DFT results

gamma-TaNO by r2SCAN -> cell parameter a 13.09 Å, unit-cell edge length b 3.864 Å, c-axis lattice parameter 6.732 Å, crystallographic density D_x 8.639 g cm⁻³, average nearest-neighbour interatomic distance 1.947 Å, ∠(a, c) of the conventional cell 107.7 degrees; vs experimental value: a = 12.931, b = 3.874, c = 6.698 Å (powder X-ray diffraction, on the paper's own axes)